Simulation summary

Formula	Space group	Case	Method	Remark	Result	measured
rhombohedral MnBi2Se2Te2	R-3m, rhombohedral	-	PBE+D3(BJ)	-	magnetization M 0.71 μB per atom	-
(110)-oriented L10 CoPt surface	-	slab thickness = 5.7 Å	GGA-PBE	-	D(E) averaged from about 0.2 eV below to about 0.2 eV above EF 1.519 states/eV per atom; spin polarisation in the vicinity of the Fermi level -71.97 %; largest single-site spin moment (m_max) 2.120 μ_B	-
monoclinic MgSnO2	Pm, monoclinic	neutral Mg vacancy (site 2 of 3), simulation box of 24 atoms	rev-vdW-DF2	-	average outward movement of the atoms coordinating the defect site 0.204 Å; largest host-atom relaxation distance 0.907 Å	-
tetragonal ordered Hf0.75Zr0.25O2	I-42m, tetragonal	Si-for-Hf substitution (site 2 of 2), with 16.7% silicon	GGA-PBE	-	calculated largest gap near EF 4.092 eV; calculated occupied-unoccupied gap 4.092 eV	-
ZnS	Cm	P substituting for S (site 4 of 5), 1 in 15	GGA-PBE	-	length of lattice vector a 6.657 Å; lattice parameter b 3.843 Å; unit cell dimension c 15.94 Å; mean dopant-site bond length (CN = 4) 2.326 Å; change in cell volume per atom 0.130 %	-
clausthalite (PbSe)	-	(110) facet, slab thickness = 15.4 Å	SCAN	-	calculated minimum direct energy gap 0.427 eV	bulk PbSe (rocksalt, Fm-3m): smallest direct gap = 0.29 eV (300 K, direct)
NaLiCO3	C2/m	-	GGA-PBE	-	cell volume per atom 11.5 Å3/atom	NaLiCO3 (P1): volume = 10.78 Å³/atom (295 K, diffraction)
PdNiGe	P4/nmm	(001) surface, 18.6 Å film	PW91	doubtful: it includes the strain energy of another functional's geometry	specific surface energy 1.00 J/m²	-